formula, space group, case, experiment, method, remark, result
rhombohedral Cs₂TiCl₃Br₃, R3m, "(112̄0) face, thickness t = 11.1 Å", -, HSE06, -, electron affinity χ 4.4 eV
rhombohedral sodium thiochromite, R3̄m, -3% biaxial strain in the (0001) plane, "unstrained NaCrS2 (O3-type layered, rhombohedral, R-3m): ordered moment 3 μB (for Cr, quoted experimental value)", HSEsol, -, calculated widest band gap in the vicinity of the Fermi level 2.245 eV; calculated HOMO-LUMO gap 2.245 eV; maximum local spin moment 3.057 Bohr magnetons
beta-lutetium disilicate, -, -, -, PW91, doubtful: it includes the strain energy of another functional's geometry, ΔHf -3.2 eV/atom
InGaSeTe, Cm, "sheet, 2 layers", -, optB88-vdW, -, electron band mass 0.16 m_e
orthorhombic In₃SbAs₂, Cmc2₁, -, -, PBE, doubtful: it includes the strain energy of another functional's geometry, alloy formation enthalpy from the P63mc parent compounds InSb and InAs 7.777 meV per atom
tetragonal LaC2, I4/mmm, "(001) surface, 6.5 Å film", -, PBEsol, -, mean nearest-neighbour (NN) spacing 1.691 Å; z_max − z_min of the slab's atomic positions 4.445 Å; minimum nearest-neighbour distance 1.296 Å
orthorhombic NbTiO₄, Cmmm, "(100) face, thickness t = 6.7 Å", -, PBE, -, surface formation energy 0.5 J/m^2
monoclinic trimagnesium diantimonide, C2/m, "neutral magnesium vacancy defect (Vac_Mg) (6-fold site), -2% biaxial strain in the (101̄0) plane, 30-atom supercell", -, HSEsol, -, maximum local spin moment 0.000 Bohr magnetons
spinel Fe₂GaO₄, -, -, -, PBEsol, doubtful, density of states within about 0.4 eV of the Fermi energy 0.417 states/eV per atom; spin polarisation near the Fermi level -82.73 %
cubic K₂MgZnF₆, Fm3̄m, -, -, PBEsol, -, ΔHf -2.9 eV/atom
monoclinic ordered Sn₀.₁₂₅Si₀.₈₇₅C, Pm, "neutral silicon vacancy defect (Vac_Si) (site 1 of 7), 32-atom simulation cell, with respect to the elemental phases", -, r2SCAN, -, E_f 7.4 eV
rhombohedral InSbSeTe₂, R3m, "sheet, N = 2 layers", -, MACE-MPA-0+D3(BJ) (machine-learned potential), -, cleavage energy Ecl 0.5 J/m^2